First-principles data

PuB₁₂ [Fm3̄m], +3% uniaxial strain along [001]; r2SCAN; volume 8.2 Å³/atom
C16H22O8 [P-1], at 2 GPa; PET-OMat-S+D3(BJ) (machine-learned potential); volume 8.2 Å³/atom [lab value: C16H22O8 (P-1) at ambient pressure: volume = 9.77 Å³/atom (293 K, diffraction)]